Compound	Space group	System	Functional	Remark	Result	experimental value
BaMo2O4	I41/amd	on the lattice of CaMo2O4	PBEsol	-	mean nearest-neighbour distance 2.090 Å; mean bond length between the Ba site and its 4 nearest neighbours 2.346 Å	-
rhombohedral intermetallic SrMgPt4Sn2	No. 166	uniaxially strained by +1.5% along [0001]	r2SCAN	-	mean density of states in a window of roughly ±0.2 eV centred on EF 0.330 states/eV per atom; strain energy 1.141 meV/atom; uniaxial tensile stress (negative in compression) 1.210 GPa	-
tetragonal intermetallic WCo3CuAl3	No. 99	-	PBEsol	-	volume 13 Å³/atom	-
tetragonal Li2GeI4	No. 139	-	HSE06	doubtful: it includes the strain energy of another functional's geometry	formation energy per atom -0.8 eV per atom	-
tetragonal intermetallic Y2CoPt	No. 123	keeping the Y2CoNi lattice	r2SCAN	-	longitudinal wave velocity of the polycrystalline aggregate 4.590 km s⁻¹; S-wave velocity of the polycrystalline material 2.470 km s⁻¹; Debye temperature from elastic constants 306.0 K	-
rhombohedral CS14	No. 166	under 4.5 GPa	rVV10	-	volume 21 Å³/atom	CS14 (R-3m) at ambient pressure: volume 25.30 Å³/atom (diffraction)
tetragonal Mn2Ir2Co2GaSi	No. 115	-	PBEsol	-	S-wave velocity of the polycrystalline material 2.706 km s⁻¹; Debye temperature from elastic constants 391.6 K	-
TaMoAuAl5	Pmm2	+1% biaxial strain in the (100) plane, other dimensions held	TM	-	mean density of states in a window of roughly ±0.2 eV centred on EF 0.300 states/eV per atom	-
tetragonal titanium chromium nitride Ti2Cr2N3	No. 139	-	PBEsol	-	mean density of states in a window of roughly ±0.2 eV centred on EF 0.575 states/eV per atom	-
orthorhombic intermetallic NbIrCo2	No. 38	-	SevenNet-0 (machine-learned potential)	-	lowest zone-center optical phonon frequency (negative if imaginary) 64.09 cm^-1	-
orthorhombic intermetallic V4CuNi3	No. 42	(001) biaxial strain, ε∥ = +1.5%, ε⊥ = 0	PET-OMAD-S (machine-learned potential)	-	strain energy 7.060 meV/atom; mean biaxial stress (tension positive) 6.303 GPa	-
cubic magnesium tin oxide Mg6SnO8	No. 225	biaxial ε∥ = -1.5%, (001) plane	PBEsol	-	strain energy 4.149 meV/atom; mean biaxial stress (tension positive) -4.113 GPa	-
hexagonal titanium carbide TiC	No. 187	-	PBEsol	-	volume 11 Å³/atom	TiC (Fm-3m): volume 10.13 Å³/atom (diffraction)
orthorhombic intermetallic Co5Ti6	No. 71	keeping the Co5Al6 lattice	HSE06	-	computed energy band gap 0.0 eV	-
D022 TaPd3	-	under 20 GPa	EAM (force field)	-	volume 14 Å³/atom	TaPd3 (I4/mmm) at ambient pressure: volume 15.01 Å³/atom (diffraction)
ZrW2NbC4	C2/m	-	r2SCAN	-	volume 11 Å³/atom	-
orthorhombic MnCoSi	-	ε = +2% along [010], all other strain components zero	r2SCAN	-	net spin moment 1.3 Bohr magnetons per atom	-
hexagonal chromium gallium sulfide Cr2Ga2S5	No. 194	-	r²SCAN+rVV10	-	net spin moment 0.9 Bohr magnetons per atom	-
hexagonal NiS	-	biaxial ε∥ = -0.75%, (0001) plane	PBEsol	-	mean density of states in a window of roughly ±0.2 eV centred on EF 0.620 states/eV per atom; strain energy 1.191 meV/atom; mean biaxial stress (tension positive) -1.881 GPa	-
Ba3MgTa2S9	P-3m1	-	LDA	doubtful: it includes the strain energy of another functional's geometry	formation energy per atom -1.6 eV per atom	-
Sn4SiC3	R3m	-	LDA (VWN)	-	computed energy band gap 0.0 eV	-
orthorhombic intermetallic Ti2TaAl3	No. 65	uniaxially strained by -1.2% along [100]	PBEsol	-	volume 16 Å³/atom	-
triclinic Ta2SnSi3C6	No. 1	keeping the Ge2SnSi3C6 lattice	HSE06	-	computed energy band gap 0.0 eV	-
trigonal sodium copper sulfide NaCu4S4	No. 164	-	PET-OMat-S (machine-learned potential)	-	formation energy per atom -0.4 eV per atom	-
orthorhombic aluminum tantalum carbide Al2TaC2	No. 71	-	PBEsol	-	mean density of states in a window of roughly ±0.2 eV centred on EF 0.398 states/eV per atom; Hill shear modulus 79.59 GPa; Young's modulus E in the Hill approximation 209.0 GPa; ν_VRH 0.313; longitudinal wave velocity of the polycrystalline aggregate 6.320 km s⁻¹; S-wave velocity of the polycrystalline material 3.299 km s⁻¹	-
Ti4MnSe8	R-3m	-	HSEsol	-	net spin moment 0.4 Bohr magnetons per atom	-
trigonal magnesium cadmium zinc telluride MgCd3Zn2Te6	No. 156	-	HSE06	-	electron band mass 0.12 m₀	-
monoclinic rubidium ruthenium oxide Rb4RuO4	No. 12	-	vdW-DF-cx	-	net spin moment 0.2 Bohr magnetons per atom	-
monoclinic CuGaSTe	No. 9	-	r2SCAN	-	volume 23 Å³/atom	-
cadmium bromide CdBr2	-	freestanding sheet, uniaxial strain εyy = +1%, y in-plane and ⊥ shortest lattice vector	BLYP	without LO-TO splitting	highest-frequency Γ mode without LO–TO splitting 160 cm^-1	-
Ti5Al	Cmmm	-	r2SCAN	doubtful: the average over energy may be far from the value at the Fermi level itself, and can even change the other way	mean density of states in a window of roughly ±0.2 eV centred on EF 1.182 states/eV per atom	-
hexagonal barium cobalt germanide BaCo2Ge	No. 194	under 1.5 GPa	r2SCAN	doubtful	volume 21 Å³/atom	-